{"formula": "niobium iron phosphide (NbFe4P2)", "sg": "P4_2/mnm, no. 136", "xc": "r²SCAN", "heat of formation [eV/atom]": -0.41}
{"formula": "HgF2", "sg": "Fm-3m", "xc": "GGA-PBE", "volume per atom [Å³ per atom]": 15.0, "experimental value": "volume = 14.17 Å³/atom (diffraction)"}
{"formula": "Zr2MnCo2Ga intermetallic", "sg": "R-3m, no. 166", "xc": "r²SCAN", "remark": "the magnetic order is undecided", "total magnetic moment per atom [μB per atom]": 0.08}
{"formula": "Si", "sg": "Pmmn", "xc": "r²SCAN", "bulk elastic modulus [GPa]": 89, "experimental value": "Si (cubic, Fd-3m): bulk modulus = 100 GPa"}